According to DFT-r2SCAN, Cu4ZnHgSn2Se6Te2 (Cm) has an E_form of -0.35 eV atom⁻¹.
At the SG4 level, tetragonal In3CuAs2Se2 (P-4m2, #115) shows an average volume per atom of 26.1 Å³ per atom.
At the EAM (force field) level, tetragonal CuPt6Zr (P4/mmm, #123) (at 16 GPa) shows an average volume per atom of 14.5 Å³ per atom.
According to DFT-r2SCAN, MoPt3 (I4/mmm) has an a-axis length of 3.884 Å, a c of 8.065 Å, a density of 18.60 g/cm3 and a ⟨d_NN⟩ of 2.746 Å.
According to PBEsol+DMFT, tetragonal Mn2VGe (P4/mmm, #123) (biaxial ε_∥ = -2.4%, (100) plane) has a largest persistent d-electron local moment in the paramagnet of 0.480 Bohr magnetons, a max. d-shell μ_inst of 1.933 Bohr magnetons and a quasiparticle mass enhancement of 1.585.
According to DFT-PBEsol, cubic Co7Zr (Fm-3m, #225) (remark: without LO-TO splitting) has a maximum zone-center phonon frequency (no LO-TO splitting) of 297 cm⁻¹.
According to HSE06+D3, C5FeO5 (C2/c) has an average volume per atom of 15.9 Å³ per atom. In experiments on it, the volume is 16.01 Å³/atom (diffraction).
According to DFT-HSE06, tetragonal GaHgZnV (I4/mmm, #139) (remark: doubtful: it includes the strain energy of another functional's geometry) has an E_form of 0.06 eV atom⁻¹.